{"formula": "Hf2ZrGe2", "sg": "P4/mbm", "case": "using the Hf2VGe2 cell parameters", "xc": "r²SCAN", "elastic constant C33 [GPa]": 271.3, "elastic constant C44 [GPa]": 132.7, "Poisson's ratio (Voigt–Reuss–Hill average)": 0.260, "vL (polycrystal) [km/s]": 5.607, "polycrystalline transverse sound velocity [km/s]": 3.193, "elastic-constant Debye temperature TD [K]": 409.7}
{"formula": "Lu4Pd5In", "sg": "P4/mmm", "xc": "r²SCAN", "elastic constant C33 [GPa]": 175.0, "elastic constant C44 [GPa]": 40.16, "Poisson's ratio (Voigt–Reuss–Hill average)": 0.329, "vL (polycrystal) [km/s]": 3.839, "polycrystalline transverse sound velocity [km/s]": 1.939, "elastic-constant Debye temperature TD [K]": 240.5}
{"formula": "MnRh2Al4", "sg": "P4/mmm", "xc": "r²SCAN", "elastic constant C33 [GPa]": 215.7, "elastic constant C44 [GPa]": 95.58, "largest single-site spin moment (m_max) [μB]": 3.285, "Poisson's ratio (Voigt–Reuss–Hill average)": 0.304, "vL (polycrystal) [km/s]": 6.090, "polycrystalline transverse sound velocity [km/s]": 3.231}
{"formula": "TiNbN", "sg": "P4/nmm", "case": "on the lattice of ZrNbN", "xc": "HSE06", "elastic constant C33 [GPa]": 296.1, "elastic constant C44 [GPa]": 74.25, "Poisson's ratio (Voigt–Reuss–Hill average)": 0.263, "vL (polycrystal) [km/s]": 6.072, "polycrystalline transverse sound velocity [km/s]": 3.444, "elastic-constant Debye temperature TD [K]": 469.9}
{"formula": "TiNbGa2As2", "sg": "P4mm", "case": "using the TiNbSi2As2 cell parameters", "xc": "HSE06", "elastic constant C33 [GPa]": 275.0, "elastic constant C44 [GPa]": 58.87, "Poisson's ratio (Voigt–Reuss–Hill average)": 0.297, "vL (polycrystal) [km/s]": 6.075, "polycrystalline transverse sound velocity [km/s]": 3.265, "elastic-constant Debye temperature TD [K]": 433.8}
{"formula": "Zr5Zn", "sg": "P4/mmm", "xc": "r²SCAN", "elastic constant C33 [GPa]": 113.0, "elastic constant C44 [GPa]": 64.65, "Poisson's ratio (Voigt–Reuss–Hill average)": 0.331, "vL (polycrystal) [km/s]": 4.644, "polycrystalline transverse sound velocity [km/s]": 2.335, "elastic-constant Debye temperature TD [K]": 279.2}
{"formula": "ScInPo2", "sg": "P-3m1", "xc": "r²SCAN", "elastic constant C33 [GPa]": 57.62, "elastic constant C44 [GPa]": 19.51, "Poisson's ratio (Voigt–Reuss–Hill average)": 0.276, "vL (polycrystal) [km/s]": 2.788, "polycrystalline transverse sound velocity [km/s]": 1.550, "elastic-constant Debye temperature TD [K]": 159.1}
{"formula": "TiGeO4", "sg": "I4_1/amd", "xc": "r²SCAN", "elastic constant C33 [GPa]": 358.6, "elastic constant C44 [GPa]": 81.29, "Poisson's ratio (Voigt–Reuss–Hill average)": 0.350, "vL (polycrystal) [km/s]": 8.206, "polycrystalline transverse sound velocity [km/s]": 3.942, "elastic-constant Debye temperature TD [K]": 602.3}
{"formula": "K5CuO2Te", "sg": "P4/mmm", "xc": "r²SCAN", "elastic constant C33 [GPa]": 50.66, "elastic constant C44 [GPa]": 8.00, "Poisson's ratio (Voigt–Reuss–Hill average)": 0.302, "vL (polycrystal) [km/s]": 3.889, "polycrystalline transverse sound velocity [km/s]": 2.072, "elastic-constant Debye temperature TD [K]": 224.9}
{"formula": "ordered InP0.2Sb0.8", "sg": "I-4", "case": "at a pressure of 3 GPa", "xc": "r²SCAN", "elastic constant C33 [GPa]": 83.01, "elastic constant C44 [GPa]": 33.47, "Poisson's ratio (Voigt–Reuss–Hill average)": 0.321, "vL (polycrystal) [km/s]": 4.039, "polycrystalline transverse sound velocity [km/s]": 2.075, "elastic-constant Debye temperature TD [K]": 219.6}
{"formula": "MgHfTe2", "sg": "P6_3/mmc", "xc": "r²SCAN", "elastic constant C33 [GPa]": 123.8, "elastic constant C44 [GPa]": 48.49, "Poisson's ratio (Voigt–Reuss–Hill average)": 0.275, "vL (polycrystal) [km/s]": 3.980, "polycrystalline transverse sound velocity [km/s]": 2.217, "elastic-constant Debye temperature TD [K]": 251.9}
{"formula": "Cs5CuO2Te", "sg": "P4/mmm", "xc": "r²SCAN", "elastic constant C33 [GPa]": 34.34, "elastic constant C44 [GPa]": 4.83, "Poisson's ratio (Voigt–Reuss–Hill average)": 0.336, "vL (polycrystal) [km/s]": 2.605, "polycrystalline transverse sound velocity [km/s]": 1.294, "elastic-constant Debye temperature TD [K]": 128.6}
{"formula": "HfSHCl", "sg": "R3m", "xc": "rev-vdW-DF2", "elastic constant C33 [GPa]": 49.26, "elastic constant C44 [GPa]": 10.93, "Poisson's ratio (Voigt–Reuss–Hill average)": 0.250}
{"formula": "Ca4Rh2Au2CN", "sg": "I4/mmm", "xc": "r²SCAN", "elastic constant C33 [GPa]": 323.0, "elastic constant C44 [GPa]": 26.37, "Poisson's ratio (Voigt–Reuss–Hill average)": 0.284, "vL (polycrystal) [km/s]": 4.546, "polycrystalline transverse sound velocity [km/s]": 2.498, "elastic-constant Debye temperature TD [K]": 309.0}
{"formula": "YHfGe", "sg": "P4/nmm", "xc": "r²SCAN", "elastic constant C33 [GPa]": 177.7, "elastic constant C44 [GPa]": 55.16, "Poisson's ratio (Voigt–Reuss–Hill average)": 0.259, "vL (polycrystal) [km/s]": 4.437, "polycrystalline transverse sound velocity [km/s]": 2.529, "elastic-constant Debye temperature TD [K]": 295.1}
{"formula": "CaAl2SnO6", "sg": "P-3m1", "xc": "HSE06+D3", "elastic constant C33 [GPa]": 269.8, "elastic constant C44 [GPa]": 108.1, "Poisson's ratio (Voigt–Reuss–Hill average)": 0.331}
{"formula": "CdSe", "sg": "P63/mmc", "case": "started as NiAs type", "xc": "r2SCAN+D3(BJ)", "elastic constant C33 [GPa]": 127.5, "elastic constant C44 [GPa]": 8.75, "Poisson's ratio (Voigt–Reuss–Hill average)": 0.399, "vL (polycrystal) [km/s]": 3.692, "polycrystalline transverse sound velocity [km/s]": 1.512, "elastic-constant Debye temperature TD [K]": 179.4, "lab value": "CdSe (P63mc): Poisson's ratio 0.37, longitudinal speed of sound 3.86 km/s (300 K), Debye temperature 182 K; CdSe (hexagonal, class 6mm, P63mc): transverse speed of sound 1540 m/s, or 1.54 km/s (piezoelectrically stiffened shear mode v4D)"}
{"formula": "Pd4NiAuIn6", "sg": "I4/mmm", "xc": "PBEsol", "elastic constant C33 [GPa]": 151.4, "elastic constant C44 [GPa]": 43.76, "Poisson's ratio (Voigt–Reuss–Hill average)": 0.397, "vL (polycrystal) [km/s]": 3.860, "polycrystalline transverse sound velocity [km/s]": 1.595, "elastic-constant Debye temperature TD [K]": 208.2}
{"formula": "Al3Mo2Cu", "sg": "P4/mmm", "xc": "r²SCAN", "elastic constant C33 [GPa]": 298.7, "elastic constant C44 [GPa]": 67.74, "Poisson's ratio (Voigt–Reuss–Hill average)": 0.322, "vL (polycrystal) [km/s]": 6.027, "polycrystalline transverse sound velocity [km/s]": 3.090, "elastic-constant Debye temperature TD [K]": 419.8}
{"formula": "ZrNiPdSi2", "sg": "I-4m2", "xc": "HSE06", "elastic constant C33 [GPa]": 291.4, "elastic constant C44 [GPa]": 85.45, "Poisson's ratio (Voigt–Reuss–Hill average)": 0.319, "vL (polycrystal) [km/s]": 6.234, "polycrystalline transverse sound velocity [km/s]": 3.215, "elastic-constant Debye temperature TD [K]": 438.2}
{"formula": "KYZnCl6", "sg": "P312", "xc": "BEEF-vdW", "elastic constant C33 [GPa]": 20.18, "elastic constant C44 [GPa]": 8.01, "Poisson's ratio (Voigt–Reuss–Hill average)": 0.329, "vL (polycrystal) [km/s]": 3.452, "polycrystalline transverse sound velocity [km/s]": 1.741, "elastic-constant Debye temperature TD [K]": 187.0}
{"formula": "SrHfTeO6", "sg": "P312", "xc": "PBEsol", "elastic constant C33 [GPa]": 94.19, "elastic constant C44 [GPa]": 38.88, "Poisson's ratio (Voigt–Reuss–Hill average)": 0.298, "vL (polycrystal) [km/s]": 4.991, "polycrystalline transverse sound velocity [km/s]": 2.679, "elastic-constant Debye temperature TD [K]": 363.9}
{"formula": "KAlSe2", "sg": "I4/mcm", "xc": "r²SCAN", "elastic constant C33 [GPa]": 96.72, "elastic constant C44 [GPa]": 17.07, "Poisson's ratio (Voigt–Reuss–Hill average)": 0.228, "vL (polycrystal) [km/s]": 3.865, "polycrystalline transverse sound velocity [km/s]": 2.295, "elastic-constant Debye temperature TD [K]": 255.1}
{"formula": "AlBP2", "sg": "R3m", "case": "using the AlBAs2 cell parameters", "xc": "PBEsol", "elastic constant C33 [GPa]": 179.5, "elastic constant C44 [GPa]": 53.36, "Poisson's ratio (Voigt–Reuss–Hill average)": 0.136, "vL (polycrystal) [km/s]": 7.718, "polycrystalline transverse sound velocity [km/s]": 5.009, "elastic-constant Debye temperature TD [K]": 623.0}